Computed values

Q: What does rev-vdW-DF2 give for the neutral V_{Se} defect (next to 6 Sb) in GeSb2Se4 (R3m) (28-atom supercell, referenced to the pure elements)?
A: The E_f is 1.73 eV.

Task: estimate the WC result for a (010) film of FeSb2 (about 10 Å thick, with Sn for the outermost Sb).
Answer: density of states within about 0.2 eV of the Fermi energy 0.932 states/eV per atom, spin polarization around the Fermi energy -31.26 % and largest atomic spin magnetic moment 1.898 Bohr magnetons

Task: estimate the PBE result for vanadium on the aluminum site in alpha-Al2O3 (substitution level 1/16).
Answer: substitution energy E_sub 2.56 eV

Task: estimate the rev-vdW-DF2 result for a two-dimensional (2D) nanosheet of Ge3SSeTe (P3m1) (N = 2 layers).
Answer: avg. NN distance rNN 2.636 angstrom, thickness t measured between outermost atomic centres 19.80 angstrom and average interlayer spacing 10.94 angstrom

Task: estimate the RPBE result for the neutral Te_{Ag} defect in AgAlTe2 (R-3m) (periodic cell with 28 atoms).
Answer: density of states within about 0.4 eV of the Fermi energy 0.302 states/eV per atom

Task: estimate the PBE+D3(BJ) result for the Bi_{V} defect in MoVS3Se (P3m1) (substitution level 1/4).
Answer: density of states within about 0.4 eV of the Fermi energy 0.354 states/eV per atom, net spin magnetisation per cell 0.001 Bohr magnetons and largest atomic spin magnetic moment 0.000 Bohr magnetons

Task: estimate the PBE result for VAl (P4/mmm).
Answer: density of states within about 0.2 eV of the Fermi energy 0.727 states/eV per atom and avg. Fermi velocity vF 3.577 10⁵ m/s

Q: What does PBE give for Ti substituting for Nb in Nb (Im-3m) (1 in 32)?
A: The lattice parameter a is 3.305 angstrom, the mean dopant–neighbour distance over the 8 closest atoms is 2.869 angstrom and the ΔV_atom/V_atom is -0.194 %.

Q: What does r2SCAN+rVV10 give for the neutral Vac_{V} defect in L21 VCo2Al (32-atom supercell, referenced to the pure elements) (remark: doubtful: it includes the strain energy of another functional's geometry)?
A: The E_f is 3.62 eV.

Task: estimate the PBE result for the (100) Ag2CuSn surface (Pmmn) (4.7 Å slab).
Answer: avg. NN distance rNN 2.820 angstrom, distance between the top and bottom atomic planes of the slab 2.641 angstrom and minimum distance between any two atoms 2.812 angstrom

Q: What does PBE give for a (001) film of NiGe (about 9 Å thick)?
A: The workfunction is 4.46 eV.

Q: What does r2SCAN+D3(BJ) give for the (11-20) CaFI surface (P6_3/mmc) (5.5 Å slab) (remark: doubtful: it includes the strain energy of another functional's geometry)?
A: The surface formation energy is 0.19 J/m2.

Q: What does PET-OMat-S (machine-learned potential) give for 3C-AlN?
A: The compression modulus is 190 GPa.
In experiments on AlN (wurtzite, P63mc), the bulk modulus is 208 GPa (powder, high-pressure XRD).

Q: What does revPBE give for the (100) PdAu surface (P4/nmm) (8.6 Å slab)?
A: The density of states within about 0.2 eV of the Fermi energy is 0.988 states/eV per atom.

Task: estimate the SevenNet-0 (machine-learned potential) result for Ni2Pt2GeSi3 (Pm).
Answer: formation enthalpy -0.55 eV atom⁻¹

Task: estimate the HSE06 result for a two-dimensional (2D) nanosheet of LuNbS6 (Pm) (1L).
Answer: workfunction 6.20 eV

Q: What does PBEsol give for the (10-11) AlB2-type ScB2 surface (10.7 Å slab)?
A: The workfunction is 3.80 eV.
Experimentally, ScB2 (P6/mmm) has a work function of 2.8 eV (Richardson value, stabilized emission, thermionic emission).

Q: What does rVV10 give for Pb5SnO6 (Pm)?
A: The average interlayer spacing is 5.000 angstrom.

Q: What does r2SCAN+D3(BJ) give for O substituting for P in PtPBr (P3m1) (1 in 9)?
A: The lattice parameter a is 3.487 angstrom, the unit-cell edge length c is 6.042 angstrom, the mean dopant–neighbour distance over the 3 closest atoms is 2.171 angstrom and the ΔV_atom/V_atom is -2.817 %.

Q: What does PBEsol give for hexagonal MoP?
A: The density of states within about 0.2 eV of the Fermi energy is 0.406 states/eV per atom and the avg. Fermi velocity vF is 6.037 10⁵ m/s.

Q: What does PBEsol give for the (100) Zn5S2Se2Te surface (Imm2) (4.0 Å slab)?
A: The surface formation energy is 0.33 J/m2.

Task: estimate the PW91 result for antiperovskite Fe3PdN.
Answer: density of states within about 0.4 eV of the Fermi energy 0.927 states/eV per atom, spin polarization around the Fermi energy -52.12 % and largest atomic spin magnetic moment 2.447 Bohr magnetons

Q: What does PBE give for Cs3OBr (Pm-3m)?
A: The V/N is 40.8 Å³/atom.

Q: What does optB88-vdW give for ZnCd3S3Se (Cm)?
A: The formation enthalpy is -0.77 eV atom⁻¹.